DFT results

crystal & space group & theory & modulus of rigidity (G) [GPa] & Young's modulus (Y) [GPa] & lab value \\
\hline
B2 FeRh & - & DFT (r2SCAN) & 86 & 229 & Young's modulus 170 GPa (measured Young's modulus) \\
TaV3C & Pnma, no. 62 & DFT (r2SCAN) & 137 & 346 & - \\
Zr3NiN & Cmcm, no. 63 & DFT (r2SCAN) & 85 & 217 & - \\
GaTe & R3m, no. 160 & DFT (r2SCAN) & 13 & 31 & - \\
Hg2In30O46(O2) & P1, no. 1 & DFT (r2SCAN) & 57 & 152 & - \\
LiNi3O6 & C2/m & DFT (r2SCAN) & 49 & 122 & - \\
Ta2Nb3V2B4C4 & Immm, no. 71 & DFT (r2SCAN) & 230 & 553 & - \\
La6IrGa2 & P-62m, no. 189 & DFT-PBEsol & 13 & 35 & - \\
Cu2MnN2 & R-3m, no. 166 & DFT (r2SCAN) & 50 & 135 & - \\
η-AuSn4 & Ccce, no. 68 & r2SCAN+rVV10 & 13 & 37 & AuSn4 (Aea2): Young's modulus 71 GPa (polycrystal, bulk cast sample, annealed, ultrasonic resonance) \\
Ba3GeO4 & R3m & DFT (r2SCAN) & 29 & 76 & - \\
Mg3TaPt12 & P4/mmm & DFT (r2SCAN) & 95 & 250 & - \\
Be8PbGe7P16 & P-4, no. 81 & DFT (r2SCAN) & 67 & 159 & - \\
Ba2Y2Sc6In2Al2O3 & I4/mmm, no. 139 & DFT (r2SCAN) & 35 & 85 & - \\
CsRhPtGe2 & I-4m2 & DFT (r2SCAN) & 25.4 & 64 & - \\
CsPt3CdIn4 & P-4m2 & r2SCAN+rVV10 & 20 & 52 & - \\